| Compound | Space group | System | Functional | Remark | Result | expt. |
|---|---|---|---|---|---|---|
| BaAu2 | P6/mmm | - | PBEsol | doubtful | density of states within about 0.2 eV of the Fermi energy 0.311 states/eV per atom; Fermi velocity averaged over the Fermi surface 6.848 10⁵ m/s | - |
| Sc<sub>2</sub>LaAlO<sub>6</sub> | R3 | - | HSE03 | - | calculated direct gap E<sub>g</sub>,dir 5.666 eV | - |
| Sc<sub>2</sub>Au<sub>2</sub>O<sub>3</sub>Se<sub>3</sub> | C2 | uniaxial strain ∥ [100]: -0.5% | PBEsol | - | strain energy per atom 0.176 meV per atom; uniaxial stress (tension positive) -0.659 GPa | - |
| AlB<sub>2</sub>N<sub>3</sub> | P6<sub>3</sub>/mmc | - | PBEsol | doubtful | hole effective mass (harmonic mean over directions) 2.254 m_e | - |
| BaCaTi<sub>2</sub>O<sub>6</sub> | Amm2 | biaxially strained by +1% in the (001) plane | PBE | - | d<sub>max</sub> from Ba to its first coordination shell 2.959 Å; strain perpendicular to the (001) plane -0.597 % | - |
| InGaNAs | R3m | biaxially strained by -1.2% in the (0001) plane | AM05 | - | density of states within about 0.2 eV of the Fermi energy 0.319 states/eV per atom | - |
| ZrCl<sub>4</sub> | P2/c | uniaxial ε_[100] = -3%, ε<sub>⊥</sub> = 0 | PBE+D3(BJ) | - | strain energy per atom 2.219 meV per atom; uniaxial stress (tension positive) -0.710 GPa | - |
| TlCu2TaS4 | Ama2 | - | PBEsol | - | a 7.286 Å; b 17.96 Å; c-axis lattice parameter 5.474 Å; D<sub>calc</sub> 5.941 g/cc; average nearest-neighbor distance ⟨d<sub>NN</sub>⟩ 2.401 Å; shortest Tl–X distance (X in the first shell) 3.123 Å | a = 7.387, b = 18.092, c = 5.523 Å (diffraction, on the paper's own axes) |